Simulation summary

| Crystal | Symmetry | System | Method | Remark | Result | lab value |
|---|---|---|---|---|---|---|
| rhombohedral TiZrN2 | R-3m | under biaxial strain of +3% in the (0001) plane | r2SCAN | - | computed band gap Eg 0.00 eV | - |
| cubic TiC | Fm-3m | with the lattice vectors of VC | LDA | - | νH 0.256; speed of sound (longitudinal, polycrystalline) 11.80 km/s; vt (polycrystal) 6.760 km/s; Debye temperature ΘD from the average sound velocity 1093 K | unstrained TiC (Fm-3m): Poisson's ratio = 0.1908, longitudinal speed of sound = 10.09 km/s (ceramic, 96% dense, pulse-echo ultrasonic), transverse speed of sound = 6.1 km/s (ceramic, 96% dense, pulse-echo ultrasonic), Debye temperature = 940 K (from elastic constants) |
| hexagonal MgS | P63mc | under biaxial strain of -3% in the (0001) plane | PBEsol | - | ΔE vs. the undeformed cell 13.16 meV per atom; mean in-plane normal stress in the tension-positive convention -3.177 GPa | - |
| trigonal AlGa2N3 | P3m1 | P3m1 ordering, 33% unlike pairs | PBEsol | - | average volume per atom 11.1 Å^3/atom | - |
| rhombohedral Al4AuNdGe2 | R-3m | under biaxial strain of -1% in the (10-10) plane | PBE | - | net magnetic moment μ 0.44 μ_B/atom | unstrained Al4AuNdGe2 (R-3m): saturation moment per atom = 0.1762 μB (single crystal, in a saturating field, along c, 1.8 K, magnetisation at 7 T) |
| hexagonal Sn2Mn3V3 | P-6m2 | under biaxial strain of +0.8% in the (0001) plane | SCAN | doubtful | computed band gap Eg 0.00 eV | - |
| hexagonal CuAuCs6O2 | P-6m2 | - | PBEsol | - | ΔEf -0.60 eV/atom | - |
| orthorhombic AlZrB4 | Pmmm | under biaxial strain of -1% in the (001) plane | PBE | - | average volume per atom 9.3 Å^3/atom | - |
| orthorhombic PbAu2P2 | Cmcm | under biaxial strain of -1.5% in the (010) plane | PBE | - | lattice parameter a 3.267 angstrom; unit-cell parameter b 11.62 angstrom; c lattice constant 11.16 angstrom; mass per unit volume 10.39 g/cc; average nearest-neighbor distance 2.412 angstrom; shortest bond length from P to its first coordination sphere 2.213 angstrom | PbAu2P2 (Cmcm): a = 3.236, b = 11.371, c = 11.218 Å (X-ray diffraction, on the paper's own axes) |
| CuPt-type GaInAs2 | - | under biaxial strain of +2.4% in the (0001) plane | LDA | - | average volume per atom 25.8 Å^3/atom | - |
| trigonal TiHfSi2C4 | P3m1 | +3% biaxial strain in (0001), no Poisson relaxation | PBE | - | ΔE vs. the undeformed cell 25.08 meV per atom; mean in-plane normal stress in the tension-positive convention 10.45 GPa | - |
| monoclinic MgCaOS | Cm | - | BLYP | - | conduction-band effective mass 0.36 m_e | - |
| InBSeF4 | F-43m | - | SevenNet-l3i5 (machine-learned potential) | - | ΔEf -1.94 eV/atom | - |
| tetragonal GeHf5N8 | I-4 | - | PW91 | - | computed direct band gap 1.694 eV | - |
| hexagonal Sb | P63/mmc | - | LDA | - | bulk modulus 59 GPa | Sb (R-3m): bulk modulus = 38.3 GPa (298 K, isothermal) |
| L10 AuPd | - | - | SevenNet-l3i5 (machine-learned potential) | - | energy relative to the P4/nmm ordering -44.79 meV per atom | - |